compound & symmetry & system & functional & remark & result & measured \\
\hline
MoNi$_{3}$ & Pmmn & - & PBEsol & - & atomic volume 11.4 Å3/atom & volume 11.90 Å³/atom (diffraction) \\
Ga$_{3}$B$_{3}$N$_{5}$As & Cm & under uniaxial strain of +0.8% in the [100] direction & PBE+D3(BJ) & - & computed direct band gap 0.605 eV & - \\
β-Zr$_{2}$N$_{2}$S & - & - & r²SCAN & - & E$_{form}$ -2.00 eV atom⁻¹ & - \\
NiAs-type MoN & P63/mmc & -4.5% uniaxial strain along [1-100] & PBE & - & a 2.773 angstrom; c-axis length 5.739 angstrom; D$_{calc}$ 9.287 g/cm^3; average nearest-neighbor distance ⟨d$_{NN}$⟩ 2.159 angstrom; minimum distance from Mo to its nearest neighbors 2.159 angstrom; longest Mo–X distance (X = first-shell neighbor) 2.173 angstrom & unstrained MoN (hexagonal): density 9.2 g/cm³ (298 K) \\
Nb$_{2}$WMoO$_{8}$ & Pmmm & - & PET-OMat-S (machine-learned potential) & doubtful: it relaxed to a cell whose proportions differ from the given one's by over 8% & atomic volume 12.4 Å3/atom & - \\
β-gallium(II) sulfide & - & +2% isotropic strain within the (0001) plane & HSE06@PBE & - & computed direct band gap 1.938 eV & unstrained GaS (P63/mmc): smallest direct gap 3.05 eV \\
CaBe$_{3}$O$_{4}$ & P-62c & - & PBE0@PBE & - & computed energy gap 6.20 eV & - \\
NbWMo$_{2}$S$_{8}$ & Pmm2 & pressurized to 1.5 GPa & GFN1-xTB (tight binding) & - & atomic volume 16.7 Å3/atom & - \\
manganese ditelluride & Pa-3 & lattice parameters set to RuTe$_{2}$ values & PBE & - & bulk modulus 29 GPa & unstrained MnTe2 (pyrite, Pa-3): bulk modulus 32.4 GPa \\
Nd$_{2}$AlGaO$_{6}$ & R-3 & ε$_{biax}$ = +3% in the (0001) plane, all other strains zero & PBEsol & - & average nearest-neighbor distance ⟨d$_{NN}$⟩ 2.032 angstrom; minimum distance from O to its nearest neighbors 1.937 angstrom; longest O–X distance (X = first-shell neighbor) 2.013 angstrom & - \\
NiCuAl$_{2}$ & P4/mmm & -1% isotropic strain within the (001) plane & PBE & - & density of states N(E) averaged over approximately E$_{F}$ ± 0.2 eV 0.221 states/eV per atom; E$_{strained}$ − E$_{unstrained}$ 1.331 meV atom⁻¹; half-trace of the in-plane stress tensor (compression negative) -1.444 GPa & - \\
BaCaRu2O6 & Amm2 & - & revTPSS & - & atomic volume 12.5 Å3/atom & - \\
TaNb$_{2}$W$_{3}$C$_{5}$ & Cm & -2% isotropic strain within the (010) plane & r²SCAN & - & atomic volume 11.4 Å3/atom & - \\
HfSi$_{3}$O$_{8}$ & C2/m & - & rSCAN & - & atomic volume 8.8 Å3/atom & - \\
ordered Zr$_{0.25}$Ti$_{0.75}$Si & Pm & - & PET-OMat-S (machine-learned potential) & - & atomic volume 15.7 Å3/atom & - \\
ordered Sn$_{0.2}$Si$_{0.8}$C & R3m & - & PBE & - & atomic volume 11.6 Å3/atom & - \\
LaIr2 & Fd-3m & - & PET-OMAD-S (machine-learned potential) & without LO-TO splitting & highest optical phonon frequency at Γ 183 cm^-1 & - \\
silicon & - & - & PBEsol & - & G$_{H}$ 61.62 GPa; E$_{Hill}$ 151.6 GPa; C11 156.4 GPa; C12 62.37 GPa; C44 73.83 GPa & shear modulus 65 GPa, Young's modulus 162 GPa, C11 166 GPa (diamond, single crystal, pure), C12 64 GPa (cubic, single crystal, 298 K), C44 79 GPa (diamond, single crystal, 298 K, p-type, 160 ohm cm, Debye-Sears effect) \\
Ge$_{2}$SbInTe$_{5}$ & P3m1 & - & HSE06@PBE & - & computed direct band gap 0.772 eV & - \\
Ca$_{2}$AgIn & Amm2 & - & PBE & - & atomic volume 29.2 Å3/atom & - \\
vacancy-ordered double perovskite Cs2SnCl6 & Fm-3m & -3% biaxial strain in the (001) plane & PBE & - & atomic volume 33.9 Å3/atom & unstrained Cs2SnCl6 (Fm-3m): volume 30.97 Å³/atom (diffraction) \\
cotunnite (lead dichloride) & - & +1.5% isotropic strain within the (001) plane & PBE0@PBE & - & computed energy gap 5.48 eV & unstrained PbCl2 (orthorhombic, Pnma): band gap 4.88 eV (298 K) \\
cristobalite-type germanium oxide & P4$_{1}$2$_{1}$2 & - & RPBE & - & G$_{H}$ 22.58 GPa; E$_{Hill}$ 51.89 GPa; C11 47.67 GPa; C12 8.59 GPa; C13 16.35 GPa; C33 44.06 GPa & GeO2 (amorphous, glass): Young's modulus 43.3 GPa; GeO2 (amorphous, vitreous): shear modulus 18.1 GPa (298 K) \\
Al3P2As & P3m1 & - & PBEsol & - & E$_{form}$ -0.52 eV atom⁻¹ & - \\
CaZrNi$_{4}$Ge$_{4}$ & C2/m & +1% isotropic strain within the (100) plane & PBEsol & - & density of states N(E) averaged over approximately E$_{F}$ ± 0.2 eV 0.664 states/eV per atom; E$_{strained}$ − E$_{unstrained}$ 1.088 meV atom⁻¹; half-trace of the in-plane stress tensor (compression negative) 1.349 GPa & - \\
In$_{2}$GaAlN$_{4}$ & Pm & under uniaxial strain of -1% in the [010] direction & PET-OMat-S (machine-learned potential) & - & E$_{strained}$ − E$_{unstrained}$ 0.862 meV atom⁻¹; tension-positive uniaxial stress -2.063 GPa & - \\
zirconium monochloride & P6$_{3}$mc & - & PBE+D3(BJ) & - & E$_{form}$ -0.93 eV atom⁻¹ & ZrCl (R-3m): formation enthalpy -63 kcal/mol (single crystal, 298.15 K) \\
ZrNiSi$_{2}$ & Pmn2$_{1}$ & - & r²SCAN & - & density of states N(E) averaged over approximately E$_{F}$ ± 0.2 eV 0.256 states/eV per atom & - \\
VMn & Pm-3m & - & PBEsol & - & atomic volume 11.5 Å3/atom & volume 12.19 Å³/atom (diffraction) \\
platinum ditelluride & - & sheet & PBEsol & - & CBM depth below vacuum 4.04 eV & - \\
scandium aluminate & R3c & - & AM05 & - & computed direct band gap 4.811 eV & - \\
SrMg$_{3}$ & P6$_{3}$/mmc & +0.75% isotropic strain within the (0001) plane & PBE & doubtful & E$_{strained}$ − E$_{unstrained}$ 0.320 meV atom⁻¹ & - \\